Calculated properties

* calcium copper oxide Ca2CuO3 (Immm), substitutional Zr on the Cu site, 11.1% Zr: r²SCAN lattice constant a 3.244 Å, lattice constant b 3.823 Å, lattice constant c 12.25 Å, mean distance from the doped site to its 4 nearest neighbours 2.003 Å, change in volume per atom 2.194 %
* Ta-W-Mo compound TaW2Mo (Fm-3m): r²SCAN lattice constant a 6.382 Å
* Pb4CdTe2Se3 (Cm): GGA-PBEsol lattice constant a 7.537 Å, lattice constant b 4.359 Å, lattice constant c 17.85 Å, density 8.198 g/cm³, mean distance to the nearest neighbour 3.020 Å, mean distance from Te to its 6 nearest neighbours 3.146 Å
* γ-TiCu (P4/nmm): r²SCAN lattice constant a 3.102 Å, lattice constant c 5.862 Å [experimental value: a = 3.11, c = 5.89 Å (γ, B11)]
* TiRhAs (Pnma), Zr substituting for Ti, 12.5% Zr: r²SCAN lattice constant a 6.403 Å, lattice constant b 3.827 Å, lattice constant c 7.417 Å, mean distance from the doped site to its 15 nearest neighbours 3.002 Å, change in volume per atom 1.396 %
* barium silicide BaSi2 (P6/mmm): GGA-PBEsol lattice constant a 4.089 Å, lattice constant c 4.998 Å [experimental value: a = 4.39, c = 4.83 Å (diffraction)]
* CaPt3Al2 (P6/mmm), Sc substituting for Ca, 16.7% Sc: r²SCAN lattice constant a 5.573 Å, lattice constant c 3.900 Å, mean distance from the doped site to its 18 nearest neighbours 3.313 Å, change in volume per atom -0.746 %
* Sr2NiWO6 (I4/m), Zn substituting for Ni, 1 in 4: r²SCAN lattice constant a 5.563 Å, lattice constant c 7.981 Å, mean distance from the doped site to its 6 nearest neighbours 2.072 Å, change in volume per atom 0.603 %
* K2CdTiO4 (I-4), Zr substituting for Ti, 1 in 4: r²SCAN lattice constant a 5.926 Å, lattice constant c 8.108 Å, mean distance from the doped site to its 4 nearest neighbours 1.970 Å, change in volume per atom 2.139 %
* GaAlP2 (C2): HSE06 lattice constant a 5.472 Å, lattice constant b 16.41 Å, lattice constant c 5.472 Å, β of the conventional cell 90.00 °
* GaB2P3 (Cm): r²SCAN lattice constant a 17.83 Å, lattice constant b 3.389 Å, lattice constant c 5.704 Å
* francium manganese antimonide FrMnSb (P4/nmm), substitutional Si on the Sb site, 1 in 8: r²SCAN lattice constant a 4.749 Å, lattice constant c 9.434 Å, mean distance from the doped site to its 4 nearest neighbours 2.553 Å, change in volume per atom -1.211 %
* β-CoAl, substitutional Hf on the Al site, 6.25% Hf: r²SCAN lattice constant a 2.847 Å, mean distance from the doped site to its 8 nearest neighbours 2.514 Å, change in volume per atom 2.514 %
* Sr3Bi2S4Te2 (R-3m): r2SCAN+D3(BJ) lattice constant a 4.258 Å, lattice constant c 61.82 Å
* vanadium selenide VSe (Cmcm), substitutional Sn on the vanadium site, 1 in 16: r²SCAN lattice constant a 3.864 Å, lattice constant b 6.458 Å, lattice constant c 6.129 Å, mean distance from the doped site to its 6 nearest neighbours 2.817 Å, change in volume per atom 3.599 %
* CdSe (Fm-3m), Lu substituting for Cd, 1 in 16: r²SCAN lattice constant a 5.699 Å, mean distance from the doped site to its 6 nearest neighbours 2.823 Å, change in volume per atom 0.719 %
* 1T-HfTe2 (P-3m1), Zn substituting for Hf, 1 in 9: r2SCAN+rVV10 lattice constant a 3.968 Å, lattice constant c 6.688 Å, mean distance from the doped site to its 6 nearest neighbours 2.870 Å, change in volume per atom -1.386 %
* Cs2CaMnF6 (Fm-3m): HSE06 lattice constant a 8.889 Å
* cadmium gallium hafnium oxide CdGa2HfO6 (P-3m1): HSE06 lattice constant a 3.434 Å, lattice constant c 11.52 Å, density 7.429 g/cm³, mean distance to the nearest neighbour 1.963 Å, shortest distance between two atoms 1.771 Å
* CaCo2P2 (P3221), As substituting for P, 16.7% As: HSE06 lattice constant a 6.333 Å, lattice constant c 6.565 Å, mean distance from the doped site to its 4 nearest neighbours 2.273 Å, change in volume per atom 2.193 %
* scandium silicide Sc3Si (Pnma): r²SCAN lattice constant a 7.204 Å, lattice constant b 8.483 Å, lattice constant c 5.728 Å, density 3.092 g/cm³, mean distance to the nearest neighbour 2.732 Å, shortest distance between two atoms 2.725 Å
* cobalt platinum selenide CoPtSe4, substitutional Al on the Co site in a sheet, 1 in 6: r²SCAN lattice constant a 3.534 Å, lattice constant b 6.104 Å, height between the outermost atoms 2.925 Å, mean distance from the doped site to its 6 nearest neighbours 2.543 Å, change in area per atom 0.693 %
* Ga7P6As (R3), substitutional N on the P site (site 1 of 2), 1 in 12: r²SCAN lattice constant a 10.12 Å, lattice constant c 9.369 Å, mean distance from the doped site to its 4 nearest neighbours 2.038 Å, change in volume per atom -3.837 %
* sodium calcium aluminum antimonide Na3Ca3AlSb4 (P63mc): r²SCAN lattice constant a 10.03 Å, lattice constant c 7.608 Å [experimental value: a = 10.012, c = 7.604 Å (200 K, diffraction)]
* Sc-Co-Ga compound Sc3Co7Ga2 (C2/m), substitutional Fe on the Co site (6-fold site), 1 in 21: GGA-PBEsol lattice constant a 8.511 Å, lattice constant b 4.914 Å, lattice constant c 8.079 Å, mean distance from the doped site to its 6 nearest neighbours 2.332 Å, change in volume per atom 0.102 %
* Ca2Ni6GeC (R-3m), substitutional Co on the Ni site, 1 in 24: r²SCAN lattice constant a 5.285 Å, lattice constant c 17.19 Å, mean distance from the doped site to its nearest neighbour 1.848 Å, change in volume per atom -0.127 %
* strontium palladium indium germanide Sr2Pd3InGe4 (P-4m2): r²SCAN lattice constant a 4.381 Å, lattice constant c 10.78 Å
* RbHgSbSe3 (P21/c): r²SCAN lattice constant a 7.882 Å, lattice constant b 11.43 Å, lattice constant c 9.009 Å, β of the conventional cell 106.6 ° [experimental value: a = 7.758, b = 11.234, c = 8.849 Å (X-ray diffraction, on the paper's own axes)]
* wurtzite GaN (P63mc), substitutional Re on the Ga site, 6.25% Re: r²SCAN lattice constant a 3.203 Å, lattice constant c 5.189 Å, mean distance from the doped site to its 4 nearest neighbours 2.030 Å, change in volume per atom 1.316 %
* copper mercury tin selenide Cu2HgSnSe4 (Amm2): r²SCAN lattice constant a 4.211 Å, lattice constant b 8.229 Å, lattice constant c 11.50 Å, density 6.354 g/cm³, mean distance to the nearest neighbour 2.453 Å, mean distance from Sn to its 4 nearest neighbours 2.650 Å [experimental value: Cu2HgSnSe4 (tetragonal, I-42m): density = 6.514 g/cm³ (calculated from X-ray lattice parameters)]
* calcium ruthenium oxide Ca2Ru2O7 (I41/amd), substitutional S on the O site (next to 4 Ca), 1 in 28: r²SCAN lattice constant a 7.244 Å, lattice constant c 10.31 Å, mean distance from the doped site to its 4 nearest neighbours 2.501 Å, change in volume per atom 3.127 %
* tilasite (CaMgAsO4F), substitutional Sn on the As site, 1 in 4: HSE06 lattice constant a 6.848 Å, lattice constant b 9.074 Å, lattice constant c 7.245 Å, mean distance from the doped site to its 4 nearest neighbours 1.935 Å, change in volume per atom 3.161 %